Calculated properties

When CaCo$_2$Si$_2$ (space group I4/mmm) is calculated with the RPA on formation and cohesion (on PBEsol's orbitals) (remark: from ferromagnetic hcp Co), the formation energy from exact exchange plus RPA correlation (EXX+RPA) is -0.52 eV atom⁻¹. We ran the RPA on formation and cohesion (on PBEsol's orbitals) on CrB-type strontium monogermanide (space group Cmcm) and found that its formation energy from exact exchange plus RPA correlation (EXX+RPA) is -0.66 eV atom⁻¹ and its atomisation energy per atom within the random phase approximation (RPA) is 3.24 eV atom⁻¹. When TiNbGa$_2$ (space group I4/mmm) is calculated with the RPA on formation and cohesion (on PBEsol's orbitals) (remark: from hcp Ti), the formation energy from exact exchange plus RPA correlation (EXX+RPA) is -0.46 eV atom⁻¹. We ran the RPA on formation and cohesion (on PBEsol's orbitals) on ZrPd$_3$ (space group Pm$\bar{3}$m) (remark: from hcp Zr) and found that its formation energy from exact exchange plus RPA correlation (EXX+RPA) is -0.85 eV atom⁻¹. Experiment gives ZrPd3 (P63/mmc) a formation enthalpy of -337.6 kJ/mol (powder, direct synthesis calorimetry). When ZrPtGe (space group F$\bar{4}$3m) is calculated with the RPA on formation and cohesion (on PBEsol's orbitals) (remark: from hcp Zr), the formation energy from exact exchange plus RPA correlation (EXX+RPA) is -1.04 eV atom⁻¹. We ran the RPA on formation and cohesion (on PBEsol's orbitals) on YNiB$_4$ (space group I4/mmm) and found that its formation energy from exact exchange plus RPA correlation (EXX+RPA) is -0.59 eV atom⁻¹. We ran the RPA on formation and cohesion (on PBEsol's orbitals) on LaPd2Ge2 (space group I4/mmm) and found that its formation energy from exact exchange plus RPA correlation (EXX+RPA) is -0.88 eV atom⁻¹. When periclase (magnesium monoxide) is calculated with the RPA on formation and cohesion (on PBEsol's orbitals), the formation energy from exact exchange plus RPA correlation (EXX+RPA) is -3.02 eV atom⁻¹ and the atomisation energy per atom within the random phase approximation (RPA) is 4.90 eV atom⁻¹. Experiment gives MgO (Fm-3m) a formation enthalpy of -601.6 kJ/mol and a cohesive energy of 1000 kJ/mol. We ran the RPA on formation and cohesion (on PBEsol's orbitals) on LiScZrO$_4$ (space group Pmc2$_1$) (remark: from hcp Zr) and found that its formation energy from exact exchange plus RPA correlation (EXX+RPA) is -3.37 eV atom⁻¹. When Sr$_2$RuN$_2$ (space group I4/mmm) is calculated with the RPA on formation and cohesion (on PBEsol's orbitals), the formation energy from exact exchange plus RPA correlation (EXX+RPA) is -0.49 eV atom⁻¹ and the atomisation energy per atom within the random phase approximation (RPA) is 4.31 eV atom⁻¹. We ran the RPA on formation and cohesion (on PBEsol's orbitals) on ScBeSi (space group P63/mmc) and found that its formation energy from exact exchange plus RPA correlation (EXX+RPA) is -0.60 eV atom⁻¹ and its atomisation energy per atom within the random phase approximation (RPA) is 4.32 eV atom⁻¹. We ran the RPA on formation and cohesion (on PBEsol's orbitals) on NbP (space group I41md) and found that its formation energy from exact exchange plus RPA correlation (EXX+RPA) is -1.09 eV atom⁻¹. We ran the RPA on formation and cohesion (on PBEsol's orbitals) on half-Heusler TiPtSn (remark: from hcp Ti and white Sn) and found that its formation energy from exact exchange plus RPA correlation (EXX+RPA) is -0.90 eV atom⁻¹. We ran the RPA on formation and cohesion (on PBEsol's orbitals) on LaCu2Ge2 (space group I4/mmm) and found that its formation energy from exact exchange plus RPA correlation (EXX+RPA) is -0.59 eV atom⁻¹. When rock-salt titanium(III) nitride is calculated with the RPA on formation and cohesion (on PBEsol's orbitals) (remark: from hcp Ti), the formation energy from exact exchange plus RPA correlation (EXX+RPA) is -1.74 eV atom⁻¹. As measured, it has a formation enthalpy of -336 kJ/mol, or -1.74 eV/atom (NaCl type, 298 K). When YPtIn4 (space group Cmcm) is calculated with the RPA on formation and cohesion (on PBEsol's orbitals) (remark: from fcc In), the formation energy from exact exchange plus RPA correlation (EXX+RPA) is -0.55 eV atom⁻¹. When Ca$_2$PF (space group Pmmn) is calculated with the RPA on formation and cohesion (on PBEsol's orbitals), the formation energy from exact exchange plus RPA correlation (EXX+RPA) is -2.30 eV atom⁻¹ and the atomisation energy per atom within the random phase approximation (RPA) is 4.04 eV atom⁻¹. We ran the RPA on formation and cohesion (on PBEsol's orbitals) on sulvanite Cu3VS4 (space group P-43m) and found that its formation energy from exact exchange plus RPA correlation (EXX+RPA) is -0.64 eV atom⁻¹ and its atomisation energy per atom within the random phase approximation (RPA) is 3.82 eV atom⁻¹. We ran the RPA on formation and cohesion (on PBEsol's orbitals) on LiCo2Ge4 (space group R-3m) (remark: from ferromagnetic hcp Co) and found that its formation energy from exact exchange plus RPA correlation (EXX+RPA) is -0.11 eV atom⁻¹. We ran the RPA on formation and cohesion (on PBEsol's orbitals) on Zr2Co3Si (space group P63/mmc) (remark: from hcp Zr and ferromagnetic hcp Co) and found that its formation energy from exact exchange plus RPA correlation (EXX+RPA) is -0.58 eV atom⁻¹. We ran the RPA on formation and cohesion (on PBE's orbitals) on CeNH (space group F$\bar{4}$3m) and found that its formation energy from exact exchange plus RPA correlation (EXX+RPA) is -1.09 eV atom⁻¹. We ran the RPA on formation and cohesion (on PBEsol's orbitals) on CaNiSi3 (space group I4mm) and found that its formation energy from exact exchange plus RPA correlation (EXX+RPA) is -0.41 eV atom⁻¹. We ran the RPA on formation and cohesion (on PBEsol's orbitals) on B2 stannous telluride (remark: from white Sn) and found that its formation energy from exact exchange plus RPA correlation (EXX+RPA) is -0.08 eV atom⁻¹. In experiments on SnTe (Fm-3m), the formation enthalpy is -60.6 kJ/mol, or -0.314 eV per atom (give or take 0.043, at 298 K, by mass spectrometry of the vapour). We ran the RPA on formation and cohesion (on PBEsol's orbitals) on AuCu3-type LaPb$_3$ and found that its formation energy from exact exchange plus RPA correlation (EXX+RPA) is -0.49 eV atom⁻¹. Experiment gives it a formation enthalpy of -206 kJ/mol, or -0.533 eV/atom (AuCu3 type, 298 K, calorimetry). We ran the RPA on formation and cohesion (on PBEsol's orbitals) on Sc$_2$Ir$_5$GaB$_2$ (space group P4/mbm) and found that its formation energy from exact exchange plus RPA correlation (EXX+RPA) is -0.87 eV atom⁻¹. When LiCu$_2$Ga (space group Fm$\bar{3}$m) is calculated with the RPA on formation and cohesion (on PBEsol's orbitals), the formation energy from exact exchange plus RPA correlation (EXX+RPA) is -0.22 eV atom⁻¹ and the atomisation energy per atom within the random phase approximation (RPA) is 2.86 eV atom⁻¹. We ran the RPA on formation and cohesion (on PBEsol's orbitals) on ZnAl$_2$C$_2$ (space group R$\bar{3}$m) and found that its formation energy from exact exchange plus RPA correlation (EXX+RPA) is -0.05 eV atom⁻¹ and its atomisation energy per atom within the random phase approximation (RPA) is 4.33 eV atom⁻¹. When LiPdH (space group P4/mmm) is calculated with the RPA on formation and cohesion (on PBE's orbitals), the formation energy from exact exchange plus RPA correlation (EXX+RPA) is -0.37 eV atom⁻¹ and the atomisation energy per atom within the random phase approximation (RPA) is 2.83 eV atom⁻¹. When barium gallate (space group P6$_3$22) is calculated with the RPA on formation and cohesion (on PBEsol's orbitals), the formation energy from exact exchange plus RPA correlation (EXX+RPA) is -2.42 eV atom⁻¹ and the atomisation energy per atom within the random phase approximation (RPA) is 4.80 eV atom⁻¹. When Heusler Rh$_2$CuSn is calculated with the RPA on formation and cohesion (on PBEsol's orbitals) (remark: from white Sn), the formation energy from exact exchange plus RPA correlation (EXX+RPA) is -0.42 eV atom⁻¹. We ran the RPA on formation and cohesion (on PBEsol's orbitals) on CsSbF6 (space group R-3) and found that its formation energy from exact exchange plus RPA correlation (EXX+RPA) is -2.64 eV atom⁻¹ and its atomisation energy per atom within the random phase approximation (RPA) is 3.50 eV atom⁻¹. We ran the RPA on formation and cohesion (on PBEsol's orbitals) on LiSrAs (space group P6$_3$/mmc) and found that its formation energy from exact exchange plus RPA correlation (EXX+RPA) is -1.16 eV atom⁻¹ and its atomisation energy per atom within the random phase approximation (RPA) is 3.09 eV atom⁻¹.